First-principles data

With HSE06 hybrid DFT, we obtain for SbF<sub>3</sub> [R3m] a calculated band gap of 6.60 eV. As measured, SbF3 (Ama2) has an optical gap of 4.3 eV (UV-vis-NIR absorption edge).
With HSE06 hybrid DFT, we obtain for DyCuOSe [P4/nmm] (remark: 4f levels left out) a calculated band gap of 2.50 eV.
Calculations on Nb2OCl7 [Cm] with HSE06 hybrid DFT yield a calculated band gap of 2.21 eV.
Calculations on KHgScS3 [P21/m] with HSE06 hybrid DFT yield a calculated band gap of 2.77 eV.
Calculations on ScOI [C2/m] with HSE06 hybrid DFT yield a calculated band gap of 3.08 eV.
With HSE06+D3, we obtain for Na3SF [Pm-3m] a calculated band gap of 4.03 eV.
With HSE06 hybrid DFT, we obtain for KAg3S2 [P-3m1] a calculated band gap of 2.44 eV.
With HSE06 hybrid DFT, we obtain for NaCuMnS<sub>2</sub> [P3m1] a calculated band gap of 2.14 eV.
Calculations on NaInSi<sub>2</sub>O<sub>6</sub> [C2/c] with HSE06 hybrid DFT yield a calculated band gap of 5.66 eV.
With HSE06 hybrid DFT, we obtain for Sr<sub>2</sub>BiAlO<sub>6</sub> [R-3] a calculated band gap of 2.15 eV.
Calculations on BeV<sub>2</sub>O<sub>6</sub> [I-42d] with DD-r2SCANH yield a calculated band gap of 5.50 eV.
Calculations on monoclinic Cu<sub>2</sub>SnS<sub>3</sub> with HSE06 hybrid DFT yield a calculated band gap of 0.58 eV.
Calculations on LiCaSb [Pnma] with HSE06 hybrid DFT yield a calculated band gap of 1.23 eV.
Calculations on NaLaSnI3Br3 [P3] with r2SCAN+rVV10 yield a calculated band gap of 3.03 eV.
With HSE06 hybrid DFT, we obtain for KAgTe<sub>2</sub> [P4/mbm] a calculated band gap of 0.50 eV.
With HSE06 hybrid DFT, we obtain for Sn<sub>3</sub>SeS<sub>2</sub> [P2<sub>1</sub>/c] a calculated band gap of 1.32 eV.
With r2SCAN+rVV10, we obtain for Cd(OH)2 [P-3m1] a calculated band gap of 2.21 eV. When Cd(OH)2 (P-3m1) is measured, the band gap is 4.45 eV (nanostructure, 40 nm, optical absorption).
Calculations on LuThSe<sub>4</sub> [P4mm] with optB86b-vdW yield a calculated band gap of 0.00 eV.
Calculations on Li<sub>2</sub>PdCl<sub>6</sub> [P-31m] with DD-r2SCANH with spin-orbit coupling yield a calculated band gap of 2.24 eV.
With HSE06+D3, we obtain for Hg3HfCl6 [C2/m] a calculated band gap of 2.71 eV.
With HSE06 hybrid DFT, we obtain for ZnAsP [P2<sub>1</sub>] a calculated band gap of 1.79 eV.
With DD-r2SCANH with spin-orbit coupling, we obtain for Rb<sub>2</sub>LiRhBr<sub>6</sub> [P-3m1] a calculated band gap of 3.95 eV.
With evGW0, we obtain for Ga<sub>4</sub>P<sub>4</sub>Se<sub>3</sub>S<sub>13</sub> [P1] a calculated band gap of 3.93 eV.
With r2SCANh, we obtain for BaCaO2 [R-3m] a calculated band gap of 3.72 eV.